First-principles data

rev-vdW-DF2 gives a neutral Al-on-In antisite (site 2 of 3) in In₃AlN₄ (Pm, #6) (32-atom supercell, referenced to the pure elements) a formation enthalpy of -3.28 eV.

DFT (LDA) predicts that the (101̄0) InAlO₃ surface (P6₃/mmc, #194) (5.6 Å thick) has a CBM depth below vacuum of 4.92 eV.

MACE-MPA-0 (machine-learned potential) gives a neutral C-site vacancy (next to 3 Nb and 3 Ti) in NbTi₃C₄ (R3̄m, #166) (32-atom supercell, referenced to the pure elements) a formation enthalpy of 0.55 eV.

DFT-PBEsol predicts that YGa₃O₆ (R3, #146) has a max. Γ phonon freq. (computed cell) of 656.9 cm⁻¹ and a ΔH_mix relative to Y₂O₃ (R3̄c) and Ga₂O₃ (R3̄c) of 43.71 meV/atom.

DFT-PBEsol predicts that Nb2Cr2CN (P4mm) has an atomic volume of 11.1 A^3/atom.

PET-MAD-S 1.6 (machine-learned potential) gives the (101̄1) germanium triphosphide surface (R3̄m, #166) (5.1 Å thick) a surface energy σ of 0.37 J/m^2.

DFT-PBE gives Ta₄NbC₅ (I4/mmm, #139) a unit cell dimension a of 3.168 Å and a lattice parameter c of 22.39 Å.

vdW-DF-cx gives the (100) Pb₄SnSe₅ surface (I4/mmm, #139) (4.3 Å thick) an IP of 4.66 eV.

DFT-PBE gives the (112̄0) LuYO₃ surface (P3m1, #156) (5.4 Å thick) an IP of 3.96 eV.

PET-OMAD-S (machine-learned potential) gives the (100) FeTeSe surface (Pmn2₁, #31) (5.6 Å thick) a surface energy σ of 1.11 J/m^2.

DFT (LDA) gives Ge4STeSe2 (Pm) (remark: doubtful: the cell and its end members may not have kept one structure) a ΔH_mix relative to Ge₄SSe₃ (Pm) and Ge₄STe₃ (Pm) of 19.25 meV/atom.

PBE0@PBE predicts that the (112̄0) GeSi₃ surface (R3m, #160) (5.8 Å thick hydrogen-passivated film) has a computed E_gap of 2.80 eV.

DFT-PBEsol gives a (110) film of indium arsenide (approx. thickness 9 Å, Sb instead of the outermost As) an IP of 4.45 eV.

DFT-PBE gives a (100) slab of zhangpeishanite (BaFCl) (6.5 Å thick) an IP of 5.70 eV.

PET-OMat-S (machine-learned potential) predicts that niobium carbide (F4̄3m, #216) has an atomic volume of 14.4 A^3/atom. In the lab, NbC (Fm-3m) shows a volume of 11.16 Å³/atom (diffraction).

DFT-r2SCAN gives Ba₃SrSn₄O₁₂ (P4̄2m, #111) (remark: doubtful: it includes the strain energy of another functional's geometry) a formation energy of -2.45 eV per atom.

PBEsol+D3 gives the (010) potassium nitrate phase IV surface (Pnma, #62) (10.6 Å thick) a computed E_gap of 2.27 eV.

DFT-PBEsol predicts that substitutional Cl on the Se site (site 1 of 2) in Cd₃SeTe₂ (P3m1, #156) (sublattice concentration 1/6) has a unit cell dimension a of 4.526 Å, a lattice parameter c of 21.98 Å, an avg. dopant–NN distance (4 neighbors) of 2.837 Å and a ΔV/V (per-atom volumes) of 1.020 %.

DFT-PBE predicts that the (010) surface of orthorhombic NiGe (Pnma) (3.4 Å film) (remark: doubtful: it includes the strain energy of another functional's geometry) has a surface energy σ of 1.09 J/m^2.

DFT-PBE predicts that the (112̄0) BaPbSSe surface (R3m, #160) (4.5 Å thick) has an IP of 4.33 eV.

SevenNet-0 (machine-learned potential) predicts that AgCu₂Sn (P2₁/m, #11) has a formation energy of 0.02 eV per atom.

DFT-PBE gives a neutral Al-on-P antisite in Al2NP (R-3m) (28-atom cell, from the pure elements) (remark: doubtful: it includes the strain energy of another functional's geometry) a formation enthalpy of 1.05 eV.

PET-OMat-S (machine-learned potential) predicts that HfVO₄ (F222, #22) has an atomic volume of 12.8 A^3/atom.

SevenNet-l3i5 (machine-learned potential) gives Sr₃ZrNb₂O₉ (P3̄m1, #164) a K0 of 165 GPa.

DFT (LDA) gives a neutral P-on-As antisite (site 2 of 3) in a sheet of Si2AsP (36-atom cell, from the pure elements) (remark: doubtful: it includes the strain energy of another functional's geometry) a formation enthalpy of -0.18 eV.

MS2 gives yttrium orthoaluminate (R3̄c, #167) an atomic volume of 10.1 A^3/atom. Measurements on YAlO3 (P63/mmc) find a volume of 12.34 Å³/atom (diffraction).

DFT-PBEsol predicts that In₃GaTe₄ (P1̄, #2) (remark: without LO-TO splitting) has an ω_max(Γ) of 129 cm⁻¹.

DFT-PBE gives the (001) surface of TiTaSi4 (P2/c) (8.3 Å film) an average DOS within approximately ±0.2 eV of the Fermi level of 0.546 states/eV per atom.

HSE06@PBE predicts that a sheet of 3R-molybdenum ditelluride (3L) has a computed E_gap of 1.29 eV. Measurements on MoTe2 (1H hexagonal monolayer, P63/mmc) find a band gap of 1.9 eV (monolayer, film, 9 K, scanning tunneling spectroscopy).

revPBE predicts that the (110) B2 RuTi surface (Pm3̄m, #221) (6.5 Å thick) (remark: doubtful: it includes the strain energy of another functional's geometry) has a surface energy σ of 2.48 J/m^2.

DFT (LDA) gives the (010) Ru₂PtNi surface (Cm, #8) (8.0 Å thick) an average DOS within approximately ±0.2 eV of the Fermi level of 1.534 states/eV per atom.

PET-OMat-S (machine-learned potential) gives Mg₆SiSnGe (Imm2, #44) a K0 of 42 GPa.